Simulation summary

NiWSc in Imma, no. 74 by r2SCAN -> total magnetic moment per atom 0.2 Bohr magnetons per atom
RuCaBaBO$_{6}$ in F$\bar{4}$3m, no. 216 by PBEsol (remark: not the ground state) -> total magnetic moment per atom 0.1 Bohr magnetons per atom
Au in R$\bar{3}$m, no. 166 by PBEsol -> atomic volume 17 A^3/atom [observed: Au (Fm-3m): volume 16.88 Å³/atom (293 K, diffraction)]
SrRuO3 in P63mc, at 10 GPa by PBEsol+DMFT -> largest lasting magnetic moment of any d shell in the paramagnetic regime 0.646 μ_B, maximum instantaneous local moment of a d shell 1.615 μ_B, mass enhancement m*/m 1.753
NiMo$_{4}$Ru in P3m1, no. 156, at 2.5 gigapascals by r2SCAN -> N(E) within ~0.2 eV of E$_{F}$ 0.884 states/eV per atom
Ag$_{2}$PbGeO$_{4}$ in I222, no. 23 by TASK -> computed minimum direct energy gap 1.998 eV
CrHfN in P4/nmm, no. 129, uniaxially strained by +2% along [001] by rMS-RPBEl -> computed energy gap 0.0 eV
HfZrSi4C6 in Cm, +2% biaxial strain in the (001) plane by r2SCAN -> computed energy gap 0.7 eV
VFe2Al in Fm-3m, +1% biaxial strain in the (001) plane by r2SCAN -> density 6.854 g/cm3, average nearest-neighbor distance ⟨d$_{NN}$⟩ 2.462 Å, shortest Fe–neighbor distance in the first coordination shell 2.462 Å, distance from iron to the furthest atom in its first coordination sphere 2.462 Å, ε$_{⊥}$ (normal to the (001) plane) -0.539 %
Ge$_{3}$Si$_{4}$ in R$\bar{3}$m, no. 166 by PBEsol -> heat of formation 0.3 eV per atom
InB$_{3}$N$_{4}$ in Cm, no. 8 by rev-vdW-DF2 -> K$_{0}$ 144 GPa
La8P2Te4SeS in C2/m by r2SCAN -> N(E) within ~0.4 eV of E$_{F}$ 0.446 states/eV per atom, VRH shear modulus G 36.25 GPa, E$_{Hill}$ 91.77 GPa, ν$_{VRH}$ 0.266, polycrystalline longitudinal sound velocity 4.329 km/s, transverse elastic wave velocity in the polycrystal 2.445 km/s
NbZrW2C4 in P2/m by r2SCAN -> K$_{0}$ 325 GPa
Hg$_{3}$Lu$_{2}$Y in P4/mmm, no. 123 by PBEsol -> heat of formation -0.6 eV per atom
α-quartz SiO$_{2}$ by HSE06@PBE -> computed minimum direct energy gap 7.968 eV [observed: SiO2 (P42/mnm): optical gap 8.75 eV (single crystal, 290 K, optical absorption threshold)]
Ag$_{4}$HfSc$_{3}$ in I4/mmm, no. 139, 50% unlike-species pairs, I4/mmm ordering by PET-OMat-S (machine-learned potential) -> transverse elastic wave velocity in the polycrystal 1.784 km/s, θ$_{D}$ from the mean sound velocity 219.8 K